Simulation summary

When Sr2HgAs2 in Cmc21 is calculated with r²SCAN+rVV10, the calculated smallest same-k valence-to-conduction gap with SOC is 0.38 eV.
We ran r2SCAN on Nb<sub>2</sub>Ba<sub>2</sub>TeO<sub>10</sub> in Pbca, no. 61 and found that its calculated smallest same-k valence-to-conduction gap with SOC is 3.92 eV.
When triclinic CsAuBr2Cl6 in P1, no. 1 is calculated with r²SCAN+rVV10, the calculated smallest same-k valence-to-conduction gap with SOC is 1.64 eV.
We ran r²SCAN+rVV10 on HgRb<sub>2</sub>I<sub>2</sub>Cl<sub>2</sub> in P2<sub>1</sub>/m, no. 11 and found that its calculated smallest same-k valence-to-conduction gap with SOC is 2.52 eV.
We ran r2SCAN on Na3PaF8 in Pm-3m and found that its calculated smallest same-k valence-to-conduction gap with SOC is 4.77 eV.
We ran r2SCAN on Rb3AuPb4 in Pmmn and found that its calculated smallest same-k valence-to-conduction gap with SOC is 0.71 eV.
We ran r2SCAN on TiAlTlO<sub>4</sub> in Imm2, no. 44 and found that its calculated smallest same-k valence-to-conduction gap with SOC is 3.41 eV.
When TlBi3O4Cl2 in Amm2 is calculated with r²SCAN+rVV10, the calculated smallest same-k valence-to-conduction gap with SOC is 2.01 eV.
When rhombohedral Rb2K2ZnSb2 in R-3m, no. 166 is calculated with r²SCAN+rVV10, the calculated smallest same-k valence-to-conduction gap with SOC is 1.04 eV.
We ran r²SCAN+rVV10 on monoclinic K2TiPo3 in C2/c, no. 15 and found that its calculated smallest same-k valence-to-conduction gap with SOC is 0.50 eV.
When CuGaTe4Cl4 in P21/c is calculated with r²SCAN+rVV10, the calculated smallest same-k valence-to-conduction gap with SOC is 1.18 eV.
When Th<sub>2</sub>NaCs<sub>3</sub>Se<sub>6</sub> in C2/m, no. 12 is calculated with r²SCAN+rVV10, the calculated smallest same-k valence-to-conduction gap with SOC is 2.80 eV.
We ran r²SCAN+rVV10 on Sr<sub>2</sub>RaSb<sub>2</sub> in P-3m1, no. 164 and found that its calculated smallest same-k valence-to-conduction gap with SOC is 1.69 eV.
When cesium hafnium iodide (Cs<sub>2</sub>HfI<sub>6</sub>) in Fm-3m, no. 225 is calculated with r²SCAN+rVV10, the calculated smallest same-k valence-to-conduction gap with SOC is 2.19 eV.
We ran r²SCAN+rVV10 on Rb2Na2SI2 in I4/mmm and found that its calculated smallest same-k valence-to-conduction gap with SOC is 2.72 eV.
We ran r2SCAN on YI<sub>3</sub>O<sub>9</sub> in P2<sub>1</sub>/c, no. 14 and found that its calculated smallest same-k valence-to-conduction gap with SOC is 4.01 eV.
When potassium bismuthide (K<sub>3</sub>Bi) in P6<sub>3</sub>cm, no. 185 is calculated with r²SCAN+rVV10, the calculated smallest same-k valence-to-conduction gap with SOC is 0.06 eV.
When Na3I2Cl in Immm is calculated with r²SCAN+rVV10, the calculated smallest same-k valence-to-conduction gap with SOC is 4.10 eV.
When HfInCuTe<sub>3</sub> in P2<sub>1</sub>/m, no. 11 is calculated with r²SCAN+rVV10, the calculated smallest same-k valence-to-conduction gap with SOC is 0.33 eV.
We ran r2SCAN on IrRhMn<sub>2</sub>Ti<sub>2</sub>Si<sub>2</sub> in P-4m2, no. 115 and found that its calculated smallest same-k valence-to-conduction gap with SOC is 0.54 eV.
We ran r2SCAN on Mg2OsH4 in Cmcm and found that its calculated smallest same-k valence-to-conduction gap with SOC is 2.16 eV.
We ran r2SCAN on V<sub>2</sub>PbSr<sub>2</sub>O<sub>8</sub> in R3m, no. 160 and found that its calculated smallest same-k valence-to-conduction gap with SOC is 3.65 eV.
When cesium molybdenyl iodate (CsMoO<sub>3</sub>(IO<sub>3</sub>)) in Pna2<sub>1</sub>, no. 33 is calculated with r2SCAN, the calculated smallest same-k valence-to-conduction gap with SOC is 2.86 eV. As measured, it has a band gap of 3.1 eV (approximate).
When Cs4ZnBi2 in C2221 is calculated with r²SCAN+rVV10, the calculated smallest same-k valence-to-conduction gap with SOC is 0.80 eV.
We ran r2SCAN on Sillén-type BiBaO<sub>2</sub>Br in Cmcm, no. 63 and found that its calculated smallest same-k valence-to-conduction gap with SOC is 3.34 eV.
We ran r2SCAN on CaNa<sub>2</sub>SbH in P4/mmm, no. 123 and found that its calculated smallest same-k valence-to-conduction gap with SOC is 1.60 eV.
We ran r²SCAN+rVV10 on C<sub>18</sub>H<sub>10</sub>F<sub>4</sub>I<sub>2</sub>OS in P-1, no. 2 and found that its calculated smallest same-k valence-to-conduction gap with SOC is 3.33 eV.
When AuK<sub>2</sub>CsO<sub>2</sub> in Pnma, no. 62 is calculated with r2SCAN, the calculated smallest same-k valence-to-conduction gap with SOC is 2.48 eV.
We ran r²SCAN+rVV10 on Ag<sub>2</sub>TeS in P1, no. 1 and found that its calculated smallest same-k valence-to-conduction gap with SOC is 0.69 eV.
We ran r²SCAN+rVV10 on Au<sub>2</sub>Cs<sub>8</sub>S<sub>3</sub> in Cmmm, no. 65 and found that its calculated smallest same-k valence-to-conduction gap with SOC is 1.46 eV.
We ran r²SCAN+rVV10 on CaRaI<sub>4</sub> in P2/c, no. 13 and found that its calculated smallest same-k valence-to-conduction gap with SOC is 3.99 eV.
When rubidium iodate (RbIO<sub>3</sub>) in Pmn2<sub>1</sub>, no. 31 is calculated with r2SCAN, the calculated smallest same-k valence-to-conduction gap with SOC is 3.02 eV. Experimentally, RbIO3 (R3m) has a band gap of 4.0 eV (powder).